Computed values

BaCa3Se4 (P6_3/mmc, no. 194) was studied in r²SCAN+rVV10, where its energy above the convex hull equals 37 meV atom⁻¹, its E_coh equals 4.77 eV/atom and its density equals 4.25 g/cm^3. Sr3P6O6N8 (P-3, no. 147) was studied in DFT-r2SCAN, where its mean atomic volume equals 12.1 Å3/atom. Measurements on it find a volume of 12.08 Å³/atom (293 K, diffraction). Y5Ag (C2/m, no. 12) was studied in DFT-r2SCAN, where its avg. Bader charge (Ag) equals -2.02 e. Within DFT-r2SCAN, V2Ru5P (Pbam) is found to have an avg. Bader charge (V) of 1.21 e, an avg. Bader charge (Ru) of -0.42 e and an avg. Bader charge (P) of -0.29 e. Sr3Au4Si4 (Immm, no. 71) was studied in DFT-r2SCAN, where its real relative permittivity (n² − k²) at 633 nm equals -0.19 and its Im(ε) at 633 nm equals 10. C12H8O2N4 (C2/m, no. 12) was studied in r²SCAN+rVV10, where its me* (DOS) equals 3.7 m_0, its effective conduction band density of states (300 K) equals 1.8e+20 per cm³, its energy separation between the two lowest conduction bands equals 2.10 eV, its hole effective mass equals 2.7 m_0, its hole density-of-states effective mass equals 2.9 m_0 and its effective valence band density of states (300 K) equals 1.2e+20 per cm³. CsGaUI6 (P-31c) was studied in r²SCAN+U, where its U-projected spin moment magnitude from a calculation with spin-orbit coupling equals 1.95 Bohr magnetons. Sr2FePuO6 (P2_1/c, no. 14) was studied in DFT-HSE06, where its largest sphere-integrated Fe moment magnitude equals 4.03 Bohr magnetons and its largest sphere-integrated Pu moment magnitude equals 2.98 Bohr magnetons.